DFT results

Calculations on AlCu2GaS4 (space group I-4, No. 82) with HSE06 yield a computed band gap of 2.6 eV. Experiment gives Si (Fd-3m) a highest zone-centre phonon of 520.9 cm⁻¹ (Raman). With PBEsol, we obtain for Si (space group P2_1/m, No. 11) (remark: without LO-TO splitting) a top optical phonon of 540 cm-1. Calculations on BaCu (space group R-3m, No. 166) with MS1 (remark: doubtful) yield a mean Fermi velocity of 3.634 10⁵ m/s. Calculations on BGa2InSb4 (space group Pm, No. 6) (+1% biaxial strain in the (001) plane) with HSE06 yield an energy relative to the unstrained cell of 2.051 meV/atom and a mean in-plane stress, positive in tension of 1.175 GPa.